With optB88-vdW, we obtain for Ca2Pd2In [Immm] (remark: doubtful: it includes the strain energy of another functional's geometry) a heat of formation of -0.76 eV/atom.
Calculations on K2Ag2ZrSe4 [C2/m] with MACE-MPA-0+D3(BJ) (machine-learned potential) yield a volume per atom of 24.6 Å³/atom.
Calculations on CoZn3Te4 [P-42m] with PBEsol yield a C44 of 30.38 GPa, a highest Γ-point phonon frequency of the simulation cell of 225.6 cm^-1, a largest single-site spin moment (m_max) of 1.937 μB, a VRH Poisson's ratio of 0.306, a polycrystalline P-wave velocity of 3.738 km/s and a shear sound speed (polycrystalline) of 1.978 km/s.
With PBEsol+D3(BJ), we obtain for NaIn3P2Te2 [P-4m2] a calculated band gap E_g of 0.42 eV.
With N12, we obtain for Fe2As [P4/nmm] (remark: doubtful: it relaxed to a cell whose proportions differ from the given one's by over 8%) a volume per atom of 11.8 Å³/atom. Experiment gives it a volume of 13.10 Å³/atom (diffraction).
Calculations on HgTeS2 [C2/m] with r²SCAN+D3(BJ) yield a volume per atom of 24.8 Å³/atom.
Calculations on zinc orthosilicate (Zn2SiO4) [I-42m] (+0.5% uniaxial strain parallel to [001]) with LDA yield a volume per atom of 11.7 Å³/atom. In the lab, unstrained Zn2SiO4 (R-3) shows a volume of 12.42 Å³/atom (diffraction).
Calculations on InGa3Al2P6 [P3m1] with PBEsol yield an electron band mass of 0.18 m_e.
Calculations on cubic antiperovskite Ca3GeO with BEEF-vdW (remark: doubtful: the gap is so narrow that the bands may be crossed or inverted) yield a calculated band gap E_g of 0.06 eV. In experiments on Ca3GeO (Imma), the band gap is 0.8 eV (powder, diffuse reflectance).
With PBEsol, we obtain for BaSrMg4Ag6 [P6/mmm] (+1.5% (10-10) biaxial strain) a density of states within about 0.4 eV of the Fermi energy of 0.474 states/eV per atom and a direction-averaged in-plane stress σ_ip (positive for tension) of 1.455 GPa.
Calculations on Ba2PbS3 [P-3m1] with PET-OMat-S (machine-learned potential) yield a lowest optical phonon frequency at Γ (imaginary shown as negative) of 29.43 cm^-1.
Calculations on TlK4CuO2S [P4/mmm] with HISS+SOC yield an electron band mass of 0.46 m_e.
With PET-OMat-S (machine-learned potential), we obtain for ZnPdCu2 [P4/mmm] a highest Γ-point phonon frequency of the simulation cell of 238.0 cm^-1.
With HISS, we obtain for L21 TiCu2Al ((110)-plane biaxial strain: +2%, cell clamped out of plane) a density of states within about 0.2 eV of the Fermi energy of 0.331 states/eV per atom, an average electron speed at the Fermi level of 6.609 10⁵ m/s, a strain-induced change in total energy of 11.11 meV per atom and a direction-averaged in-plane stress σ_ip (positive for tension) of 6.245 GPa.
Calculations on Ni10SnGe [C2/m] with HSE06 (remark: doubtful: it relaxed to a cell whose proportions differ from the given one's by over 8%) yield a net magnetization of 0.54 μB per atom.
Calculations on SnPb6Si [P3m1] with HSEsol yield a volume per atom of 36.3 Å³/atom.
With HSE06+D3(BJ), we obtain for stannic selenide (SnSe2) [P6_3/mmc] a density of states within about 0.2 eV of the Fermi energy of 0.294 states/eV per atom.
With PET-OMAD-S+D3(BJ) (machine-learned potential), we obtain for Mg2H2O3 [P-3m1] (-3% axial strain along [11-20] at fixed cross-section) (remark: without LO-TO splitting) an ω_max(Γ) of 3749 cm^-1.
With PBEsol, we obtain for NbW [Cmmm] a room-temperature resistivity of 4.4 μΩ-cm.
With r²SCAN-L, we obtain for Hf2MoFe [Fm-3m] (remark: doubtful) an average electron speed at the Fermi level of 3.308 10⁵ m/s.
Calculations on ZrHf2SSe5 [P3m1] with rVV10 yield a volume per atom of 25.4 Å³/atom.
With r2SCAN, we obtain for Hg2GeSiAs4 [I-4] (-2% uniaxial strain along [001]) a lowest optical phonon frequency at Γ (imaginary shown as negative) of 24.72 cm^-1.
With PBEsol+U, we obtain for TiGeO4 [F-43m] a volume per atom of 22.8 Å³/atom.
Calculations on LaScCu2O4 [P-3m1] with SevenNet-l3i5+D3(BJ) (machine-learned potential) (remark: without LO-TO splitting) yield an ω_max(Γ) of 747 cm^-1.